Formula & Symmetry & System & Functional & Remark & Result & measured \\
\hline
RbPb2Cl5 & P21/c & on the r2SCAN+rVV10 structure & G0W0@HSE06 & - & theoretical band gap E$_{g}$ 5.82 eV & band gap = 4.83 eV (monoclinic) \\
orthorhombic ZnAs & - & r2SCAN-optimized structure & QSGW with the vertex & - & theoretical band gap E$_{g}$ 0.90 eV & band gap = 0.9 eV (diffuse reflectance) \\
CaTi2O4-type Cr$_{2}$MgO$_{4}$ & - & - & r2SCAN+D3 & - & E$_{f}$ -2.58 eV atom⁻¹ & Cr2MgO4 (Fd-3m): formation enthalpy = -426.3 kcal/mol (298 K) \\
In2BP3O12 & P63/m & - & r2SCAN & - & average volume per atom 12.6 A^3/atom & volume = 12.42 Å³/atom (293 K, diffraction) \\
orthorhombic In$_{4}$Se$_{3}$ & Pnnm & - & r2SCAN+D3 & - & average volume per atom 27.8 A^3/atom & - \\
α-GeTe & R3m & - & vdW-DF-cx & - & a 4.179 angstrom; unit cell dimension c 10.567 angstrom & a = 4.17, c = 10.71 Å (rhombohedral) \\
orthorhombic CrCl$_{2}$ & Pnnm & - & r2SCAN & - & theoretical band gap E$_{g}$ 1.51 eV & - \\
orthorhombic alpha-CuSCN & - & r2SCAN-optimized structure & r2SCAN0 & - & theoretical smallest direct band-gap energy E$_{g}$,dir 4.65 eV & CuSCN (rhombohedral beta-CuSCN, R3m): smallest direct gap = 3.84 eV (film, UV-vis absorption) \\
YAuGe & P63mc & - & LDA & - & a 4.375 angstrom; unit cell dimension c 7.144 angstrom & a = 4.406, c = 7.301 Å (single crystal, 295 K, single-crystal X-ray diffraction) \\
CsGeI3 & R3m & - & revPBE+D3 & - & theoretical smallest direct band-gap energy E$_{g}$,dir 0.75 eV & band gap = 1.6 eV \\
Cs2W3O9(TeO3) & P63 & - & vdW-DF2 & - & bulk modulus K 51 GPa & - \\
α-Nb$_{2}$C & Pnma & - & HSE06 & - & E$_{f}$ -0.66 eV atom⁻¹ & Nb2C (phase not stated): formation enthalpy = -186.3 kJ/mol (298 K) \\
CaPtO3 & Cmcm & - & MS2 & - & C33 326 GPa; C44 69.0 GPa; C66 89.7 GPa & - \\
cubic BiAgCs$_{2}$Cl$_{6}$ & - & - & BEEF-vdW & - & bulk modulus K 21 GPa & - \\
orthorhombic Sb$_{2}$Se$_{3}$ & - & - & r2SCAN+rVV10, harmonic & without LO-TO splitting & highest-frequency Γ mode without LO–TO splitting 230 cm⁻¹ & highest zone-centre phonon = 213 cm⁻¹ (at 300 K, by Raman spectroscopy, on a single crystal) \\
rhombohedral Bi$_{2}$Te$_{3}$ & R$\bar{3}$m & geometry optimized at the r²SCAN+rVV10 level & G0W0@r2SCAN & - & theoretical band gap E$_{g}$ 0.88 eV & band gap = 0.13 eV (298 K) \\
tetragonal NdTe$_{2}$ & P4/nmm & - & r2SCAN & - & average volume per atom 31.1 A^3/atom & volume = 29.30 Å³/atom (diffraction) \\
crednerite MnCuO$_{2}$ & - & - & vdW-DF3-opt2 & - & E$_{f}$ -1.35 eV atom⁻¹ & - \\
defect chalcopyrite In$_{2}$HgSe$_{4}$ & - & geometry optimized at the r²SCAN+rVV10 level & evGW0 & - & theoretical band gap E$_{g}$ 1.73 eV & band gap = 1.45 eV \\
orthorhombic CuGeO$_{3}$ & - & at the r2SCAN+U+rVV10 geometry & r2SCAN+U+rVV10 with independent particles and G0W0's gap, at long wavelengths & - & refractive index 1.89; birefringence Δn 0.133 & - \\
CsCl-type CoTi & - & - & PBEsol & - & a 2.940 angstrom & a = 2.994 Å (cubic) \\
alpha-Na$_{3}$SbS$_{4}$ & - & - & BEEF-vdW & - & average volume per atom 24.0 A^3/atom & volume = 23.39 Å³/atom (diffraction) \\
YGa2 & P6/mmm & - & RPBE & - & a 4.258 angstrom; unit cell dimension c 4.159 angstrom & a = 4.211, c = 4.112 Å (diffraction) \\
cubic HgTe & F$\bar{4}$3m & - & r2SCAN0 & - & average volume per atom 34.6 A^3/atom & volume = 33.50 Å³/atom (diffraction) \\
Cs2Hg3S4 & Ibam & - & r2SCAN+rVV10 & - & E$_{coh}$ 2.54 eV atom⁻¹ & - \\
grossular (Al$_{2}$Ca$_{3}$Si$_{3}$O$_{12}$) & - & - & r2SCAN+D4 & - & a 11.816 angstrom & a = 11.851 Å (garnet, 298 K, X-ray diffraction) \\
orthorhombic CuPbAsS$_{3}$ & Pmn2$_{1}$ & r2SCAN-optimized structure & an optimally tuned hybrid with spin-orbit coupling & - & theoretical band gap E$_{g}$ 1.36 eV & band gap = 1.33 eV (295 K) \\
monoclinic Ta$_{2}$Rb$_{3}$AsS$_{11}$ & Cc & - & RPBE & it relaxed far from the starting structure & theoretical band gap E$_{g}$ 1.92 eV & optical gap = 2.21 eV (powder, electronic absorption spectroscopy) \\
rock-salt LiI & - & - & vdW-DF2 & - & theoretical band gap E$_{g}$ 4.07 eV & band gap = 6.0 eV \\
tetragonal Au$_{2}$Ho & I4/mmm & - & MACE-MPA-0 (a learned potential that was trained on PBE), at its own relaxed structure and not DFT's & - & average volume per atom 21.1 A^3/atom & volume = 20.15 Å³/atom (diffraction) \\
monoclinic MgSrF$_{4}$ & P2$_{1}$ & - & r2SCAN+D3 & - & average volume per atom 13.0 A^3/atom & volume = 13.31 Å³/atom (298 K, diffraction) \\
frohbergite (FeTe$_{2}$) & - & - & PBE+U & - & a 5.657 angstrom; unit cell dimension b 6.856 angstrom; unit cell dimension c 4.234 angstrom & a = 5.26 Å (ε, oP6, on the paper's own axes) \\